Computed values

Ag3TeS3Cl (space group R3m) / GGA-PBE / E_f: -0.18 eV per atom
Sc4COCl4 (space group No. 10) / r²SCAN / calculated band-gap energy: 0.00 eV
GaIn2PAs2 (space group No. 156), Mg dopant on an In site (next to 3 As and 1 P), 1 in 8 / PET-OMat-S (machine-learned potential) / substitutional energy: -0.12 eV
CrTiN2(110) surface (space group No. 123), 6.2 Å film / PET-OMat-S (machine-learned potential) / surface energy σ: 0.92 J m-2
4H-copper(10-10) surface, 4.5 Å film / EAM (force field) / surface energy σ: 1.58 J m-2 [experiment: Cu (Fm-3m): mean surface energy 1.65 J/m² (solid-vapor)]
ordered W0.25Mo0.75Se2 (space group No. 187) / HSE06@PBE / calculated largest Eg near the Fermi energy: 1.215 eV / calculated energy gap between occupied and unoccupied states: 1.215 eV
coesite (silica), neutral Li interstitial, 24-atom cell, O-rich / GGA-PBE / defect formation energy: 2.34 eV
Hf3P2(010) surface (space group No. 62), 5.3 Å film / GGA-PBEsol / electronic DOS in a window of about ±0.2 eV centered on the Fermi energy: 0.865 states/eV per atom
GeBi2S2Te2 (space group No. 160), sheet, 1 layer / LDA / cleavage energy Ecl: 0.31 J m-2
2H-lanthanum dibromide / PBE+D3(BJ) / cell volume per atom: 32.9 Å³ per atom [experiment: volume 33.71 Å³/atom (diffraction)]
Al4Ga2PAs2Sb3 (space group Pm) / GGA-PBEsol (remark: doubtful: it includes the strain energy of another functional's geometry) / mixing energy relative to Ga6PAs2Sb3 and Al6PAs2Sb3 in the Pm structure: 8.474 meV per atom
TiNb2CN2 (space group I4mm) / r²SCAN / electronic DOS in a window of about ±0.4 eV centered on the Fermi energy: 0.395 states/eV per atom